Compound & Space group & System & Functional & Remark & Work function [eV] & measured \\
\hline
monoclinic ordered PtS$_{0.5}$Te$_{0.5}$ & P2$_{1}$/m, no. 11 & (010) surface, film 5.7 angstroms in thickness & GGA-PBEsol & - & 4.94 & - \\
rhombohedral ordered Sc$_{0.5}$In$_{0.5}$N & R-3m, no. 166 & (10-10) surface, film 4.7 angstroms in thickness & GGA-PBEsol & - & 3.66 & - \\
B20 nickel monosilicide & P2$_{1}$3, no. 198 & (001) surface, film 4.5 angstroms in thickness & LDA & doubtful & 4.87 & NiSi (Pnma): work function = 4.82 eV \\
trigonal Co$_{2}$PdSi$_{6}$ & P-3m1, no. 164 & (10-11) surface, film 12.4 angstroms in thickness & LDA & - & 5.08 & - \\
rhombohedral NbHfCN & R3m, no. 160 & (11-20) surface, film 7.9 angstroms in thickness & GGA-PBEsol & - & 3.48 & - \\
trigonal MnV$_{2}$ & P-3m1, no. 164 & (0001) surface, film 13.0 angstroms in thickness & GGA-PBE & doubtful & 3.72 & - \\
SiP & - & Se substituting for P (site 3 of 3) in a sheet, 1 in 18 & LDA & doubtful & 4.25 & - \\
niobium iron antimonide half-Heusler & - & (110) surface, film 10.4 angstroms in thickness & revTPSS & - & 4.08 & - \\
rhombohedral tantalum(IV) sulfide (TaS$_{2}$) & R-3m, no. 166 & isolated sheet, thickness of 4 layers & PBE+D3(BJ) & - & 5.09 & TaS2 (P63/mmc): work function = 5.6 eV \\
tetragonal rutile vanadium(IV) oxide & - & (100) surface, film 6.9 angstroms in thickness & GGA-PBEsol & doubtful & 5.66 & VO2 (P21/c): work function = 4.81 eV \\
D023 ZrAl3 & I4/mmm & (100) surface, 4.0 Å film & GGA-PBE & - & 3.62 & ZrAl3 (phase not stated): work function = 3.31 eV (1400 K, approximate) \\
orthorhombic ScCu & Cmcm, no. 63 & (010) surface, film 9.9 angstroms in thickness & GGA-PBEsol & - & 3.55 & - \\
orthorhombic ordered Ta$_{0.5}$Nb$_{0.5}$Sb & Imm2, no. 44 & (010) surface, film 3.7 angstroms in thickness & GGA-PBE & - & 4.81 & - \\
trigonal ZrSeTe & P3m1, no. 156 & isolated sheet, 1-layer-thick film & PBE+D3(BJ) & - & 4.92 & - \\
rhombohedral elemental antimony & - & (0001) surface, film 18.4 angstroms in thickness & GGA-PBE & - & 4.26 & Sb (rhombohedral, R-3m): work function = 4.55 eV \\
orthorhombic GaNi$_{2}$Sb & Pmn2$_{1}$, no. 31 & (100) surface, film 3.7 angstroms in thickness & GGA-PBEsol & - & 4.51 & - \\
WC-type niobium mononitride & P-6m2, no. 187 & (11-20) surface, film 7.4 angstroms in thickness & GGA-PBE & - & 4.05 & NbN (phase not stated): work function = 3.92 eV \\
hexagonal SnAgAu$_{2}$ & P-6m2, no. 187 & (11-20) surface, film 8.4 angstroms in thickness & GGA-PBEsol & - & 4.27 & - \\
monoclinic Sn$_{2}$VS$_{3}$Se$_{3}$ & Cm, no. 8 & isolated sheet, 1-layer-thick film & PBE+D3(BJ) & - & 5.47 & - \\
TaWS4 & Cm & sheet, 2 layers & r²SCAN & - & 6.01 & - \\
MoNbSe$_{4}$ & - & Ga$_\text{Nb}$ defect in a sheet, 25% Ga doping & GGA-PBE & - & 5.37 & - \\
CsCl-type AgSc & - & (110) surface, film 12.0 angstroms in thickness & GGA-PBEsol & - & 3.66 & - \\
tungsten telluride (WTe$_{2}$) & - & isolated sheet & GGA-PBEsol & - & 4.43 & - \\
tungsten silicide (WSi$_{2}$) & - & (0001) thin film, t ≈ 9 Å, outermost W atoms replaced with Ta & GGA-PBEsol & - & 3.94 & - \\